Simulation summary

* V3MoO6 (R3): r²SCAN+U max. atomic moment 1.61 μ_B, μ0M 0.00 T, E(lowest non-FM order) − E(FM) -64 meV per magnetic atom
* CoTa3S6 (P6322): r²SCAN+rVV10 max. atomic moment 2.04 μ_B, μ0M 0.00 T, modulus of the electron spin polarization P(EF) 0.00 %, E(lowest non-FM order) − E(FM) -8 meV per magnetic atom
* BaNd2Mn2O7 (I4/mmm): r2SCAN (remark: 4f moments left out; the magnetic order is undecided) max. atomic moment 3.37 μ_B, μ0M 0.60 T, modulus of the electron spin polarization P(EF) 100 %, E(lowest non-FM order) − E(FM) 0.0 meV per magnetic atom
* CrNbO4 (chromium niobate) (C2/m): r²SCAN+U max. atomic moment 2.40 μ_B, μ0M 0.00 T, E(lowest non-FM order) − E(FM) -2 meV per magnetic atom
* Ti3Pd4Zn4 (C2/m): r2SCAN max. atomic moment 0.57 μ_B, μ0M 0.00 T, modulus of the electron spin polarization P(EF) 0.00 %, E(lowest non-FM order) − E(FM) -5 meV per magnetic atom
* SmCoGe (Pnma): r2SCAN (remark: 4f moments left out) max. atomic moment 1.45 μ_B, μ0M 0.00 T, modulus of the electron spin polarization P(EF) 0.00 %, E(lowest non-FM order) − E(FM) -67 meV per magnetic atom
* Ti3Mn (Fm-3m): optB86b-vdW (remark: the magnetic order is undecided) max. atomic moment 0.90 μ_B, μ0M 0.32 T, modulus of the electron spin polarization P(EF) 14 %, E(lowest non-FM order) − E(FM) -2 meV per magnetic atom
* GdCdSn (P63/mmc): r2SCAN max. atomic moment 7.18 μ_B, μ0M 0.00 T, modulus of the electron spin polarization P(EF) 0.00 %, E(lowest non-FM order) − E(FM) -13 meV per magnetic atom
* CrMnSi2 (P21): r2SCAN max. atomic moment 1.81 μ_B, μ0M 0.73 T, modulus of the electron spin polarization P(EF) 77 %, E(lowest non-FM order) − E(FM) 37 meV per magnetic atom
* Tl2Cu3(SeO3)6 (P-1): r²SCAN+U max. atomic moment 0.72 μ_B, μ0M 0.00 T, E(lowest non-FM order) − E(FM) -15 meV per magnetic atom
* Y2Ni2Se (R-3m): r2SCAN (remark: the magnetic order is undecided) max. atomic moment 0.40 μ_B, μ0M 0.00 T, modulus of the electron spin polarization P(EF) 0.00 %, E(lowest non-FM order) − E(FM) -1 meV per magnetic atom
* Fe2Rh5Ge (P4/mmm): r2SCAN max. atomic moment 3.41 μ_B, μ0M 0.81 T, modulus of the electron spin polarization P(EF) 6 %, E(lowest non-FM order) − E(FM) 15 meV per magnetic atom
* Nb12O29 (C2/m): r²SCANh (remark: the magnetic order is undecided) max. atomic moment 0.14 μ_B, μ0M 0.03 T
* Cs3Mo2Br9 (P63/mmc): r²SCAN+U+rVV10 max. atomic moment 2.23 μ_B, μ0M 0.00 T, E(lowest non-FM order) − E(FM) -36 meV per magnetic atom
* NdRe2Fe10 (Immm): r2SCAN (remark: 4f moments left out) max. atomic moment 2.95 μ_B, μ0M 1.57 T, modulus of the electron spin polarization P(EF) 11 %, E(lowest non-FM order) − E(FM) 84 meV per magnetic atom
* Ag2CuCoO4 (P2/m): r2SCAN max. atomic moment 0.93 μ_B, μ0M 0.00 T, E(lowest non-FM order) − E(FM) -5 meV per magnetic atom
* Mn3Al2Ge (Cmmm): r2SCAN max. atomic moment 3.24 μ_B, μ0M 0.00 T, modulus of the electron spin polarization P(EF) 0.00 %, E(lowest non-FM order) − E(FM) -74 meV per magnetic atom
* NiSnF6 (R-3): r²SCAN+U max. atomic moment 1.77 μ_B, μ0M 0.00 T, E(lowest non-FM order) − E(FM) -1 meV per magnetic atom
* NiSnF4 (P-1): r²SCAN+U max. atomic moment 1.75 μ_B, μ0M 0.00 T, E(lowest non-FM order) − E(FM) -12 meV per magnetic atom
* Mg4Zr3 (I4/mmm): r2SCAN (remark: the magnetic order is undecided) max. atomic moment 0.55 μ_B, μ0M 0.04 T, modulus of the electron spin polarization P(EF) 8 %, E(lowest non-FM order) − E(FM) 2 meV per magnetic atom
* CeNi4Zn8 (I4/mmm): r2SCAN max. atomic moment 0.86 μ_B, μ0M 0.00 T, modulus of the electron spin polarization P(EF) 0.00 %, E(lowest non-FM order) − E(FM) -36 meV per magnetic atom
* LuVO3 (Pnma): r2SCAN max. atomic moment 1.50 μ_B, μ0M 0.43 T, E(lowest non-FM order) − E(FM) 7 meV per magnetic atom; vs lab value: ordered moment 1.18 μB (distorted perovskite, for V, 4.2 K, neutron diffraction)
* Rb2AgCrCl6 (P-3m1): r2SCAN max. atomic moment 2.72 μ_B, μ0M 0.00 T, E(lowest non-FM order) − E(FM) -1 meV per magnetic atom
* Ca2LaFe2GaO8 (Pm): r2SCAN max. atomic moment 3.81 μ_B, μ0M 0.00 T, E(lowest non-FM order) − E(FM) -179 meV per magnetic atom
* CoRu3 (Pm-3m): r2SCAN max. atomic moment 1.04 μ_B, μ0M 0.00 T, modulus of the electron spin polarization P(EF) 0.00 %, E(lowest non-FM order) − E(FM) -14 meV per magnetic atom
* Fe4Zn (Fmmm): r2SCAN (remark: the magnetic order is undecided) max. atomic moment 2.79 μ_B, μ0M 2.03 T, modulus of the electron spin polarization P(EF) 42 %, E(lowest non-FM order) − E(FM) 3 meV per magnetic atom
* Ba2AlGe2 (P42/mmc): r2SCAN max. atomic moment 0.10 μ_B, μ0M 0.00 T, modulus of the electron spin polarization P(EF) 0.00 %, E(lowest non-FM order) − E(FM) -10 meV per magnetic atom
* Co21Al2B6 (Fm-3m): r2SCAN max. atomic moment 2.12 μ_B, μ0M 1.08 T, modulus of the electron spin polarization P(EF) 56 %, E(lowest non-FM order) − E(FM) 26 meV per magnetic atom
* CsNiAsO4 (R-3): r²SCAN+U max. atomic moment 1.72 μ_B, μ0M 0.00 T, E(lowest non-FM order) − E(FM) -5 meV per magnetic atom
* TiC (titanium carbide) (Pm-3m): r2SCAN (remark: the magnetic order is undecided) max. atomic moment 0.50 μ_B, μ0M 0.37 T, modulus of the electron spin polarization P(EF) 10 %, E(lowest non-FM order) − E(FM) 46 meV per magnetic atom
* Cu3Mo2O9 (P-1): r²SCAN+U max. atomic moment 0.71 μ_B, μ0M 0.00 T, E(lowest non-FM order) − E(FM) -9 meV per magnetic atom; vs lab value: Cu3Mo2O9 (monoclinic P2_1/m, P21/m): ordered moment 0.57 μB (for Cu, 1.6 K, neutron powder diffraction)
* Mn5Co (Cmmm): r2SCAN max. atomic moment 3.62 μ_B, μ0M 0.00 T, modulus of the electron spin polarization P(EF) 0.00 %